First-principles data

| Compound | Symmetry | Case | Functional | Remark | Result | lab value |
|---|---|---|---|---|---|---|
| tetragonal AgAl₃As₂Se₂ | P-4m2, tetragonal | - | PBEsol | - | orientationally averaged effective hole mass (harmonic average) 0.302 m₀ | - |
| cubic Zn₄STe₃ | P-43m, cubic | - | r2SCAN | - | orientationally averaged effective hole mass (harmonic average) 0.253 m₀ | - |
| orthorhombic Tl₃NbP₂Cl₂ | Fmm2, orthorhombic | - | r2SCAN+rVV10 | - | orientationally averaged effective hole mass (harmonic average) 0.611 m₀ | - |
| Ag2GeS3 | Cc | - | LDA | - | orientationally averaged effective hole mass (harmonic average) 0.226 m₀ | - |
| trigonal PoPBr | P3m1, trigonal | - | TASK | - | orientationally averaged effective hole mass (harmonic average) 0.287 m₀ | - |
| monoclinic CrTeBr | C2/m, monoclinic | - | rVV10 | - | orientationally averaged effective hole mass (harmonic average) 0.581 m₀; Voigt–Reuss–Hill shear modulus 15.16 GPa; Hill Young's modulus E_H 38.62 GPa; max. atomic spin moment m_s 3.116 μB; polycrystalline Poisson's ratio ν (Hill average) 0.274 | - |
| GeO | Cmce | - | rev-vdW-DF2 | - | orientationally averaged effective hole mass (harmonic average) 1.167 m₀ | - |
| triclinic C₁₇H₁₀N₅O₈Se₄ | P-1, triclinic | - | rVV10 | doubtful | orientationally averaged effective hole mass (harmonic average) 2.344 m₀ | - |
| hexagonal WS₂ (tungsten disulfide) | P-6m2, hexagonal | at 1.5 GPa | mTASK | - | orientationally averaged effective hole mass (harmonic average) 0.825 m₀ | WS2 (single layer, P63/mmc): hole mass = 0.4 m_e (monolayer, film, 110 K, ARPES) |
| tetragonal magnesium potassium tin sulfide (MgK₂SnS₄) | P-42m, tetragonal | - | PBEsol | doubtful | orientationally averaged effective hole mass (harmonic average) 1.767 m₀ | - |
| 2H-barium nickelate | - | - | PBEsol+U | - | orientationally averaged effective hole mass (harmonic average) 3.043 m₀ | - |
| rhombohedral magnesium cadmium zinc telluride (MgCd₂ZnTe₄) | R3m, rhombohedral | -1.5% biaxial strain in the (0001) plane | r2SCAN | - | orientationally averaged effective hole mass (harmonic average) 0.322 m₀; energy relative to the unstrained structure 3.808 meV atom⁻¹; ⟨σ_∥⟩ (tension positive) -1.163 GPa | - |
| tetragonal cesium lanthanum tin oxide (CsLaSn₂O₆) | P4/mmm, tetragonal | -1.5% uniaxial strain along [001] | r2SCAN | doubtful | orientationally averaged effective hole mass (harmonic average) 1.948 m₀ | - |
| B6As5Sb | Pm | - | r2SCAN | - | orientationally averaged effective hole mass (harmonic average) 0.228 m₀ | - |
| monoclinic AsS₂ | C2/m, monoclinic | +2% uniaxial strain along [010] | vdW-DF-C09 | - | orientationally averaged effective hole mass (harmonic average) 0.383 m₀ | - |
| Li2InNiF8 | Cmmm | at 9 GPa | r2SCAN | doubtful | orientationally averaged effective hole mass (harmonic average) 3.944 m₀ | - |
| rhombohedral Mn₂Cl₂BrI | R3m, rhombohedral | -0.5% uniaxial strain along [0001] | r2SCAN+rVV10 | - | orientationally averaged effective hole mass (harmonic average) 0.649 m₀; max. atomic spin moment m_s 4.536 μB; energy relative to the unstrained structure 0.096 meV atom⁻¹; stress along the uniaxial loading direction (positive for tension) -0.127 GPa | - |
| tetragonal Sr₂TaNbN₂O₄ | P4cc, tetragonal | - | PBEsol | - | orientationally averaged effective hole mass (harmonic average) 0.507 m₀ | - |
| tetragonal CuGa₂PS₂ | I-4m2, tetragonal | +4.5% uniaxial strain along [001] | r2SCAN | - | orientationally averaged effective hole mass (harmonic average) 0.404 m₀; energy relative to the unstrained structure 9.532 meV atom⁻¹; stress along the uniaxial loading direction (positive for tension) 3.648 GPa | - |
| rhombohedral CS₁₄ | R-3m, rhombohedral | at 1.5 GPa | LDA | - | orientationally averaged effective hole mass (harmonic average) 2.624 m₀ | - |
| rhombohedral Ga₄BP₅ | R3m, rhombohedral | at 6 GPa | r2SCAN+D3(BJ) | - | orientationally averaged effective hole mass (harmonic average) 0.244 m₀ | - |
| orthorhombic GaB₇N₈ | Imm2, orthorhombic | - | GFN1-xTB (tight binding) | - | orientationally averaged effective hole mass (harmonic average) 1.811 m₀ | - |
| monoclinic V₂OH₂F₂ | C2/c, monoclinic | +3.6% shear strain between [010] and [001] | r2SCAN | doubtful | orientationally averaged effective hole mass (harmonic average) 4.507 m₀ | - |
| TlAuSe | Cmcm | - | PBEsol | - | orientationally averaged effective hole mass (harmonic average) 0.587 m₀ | - |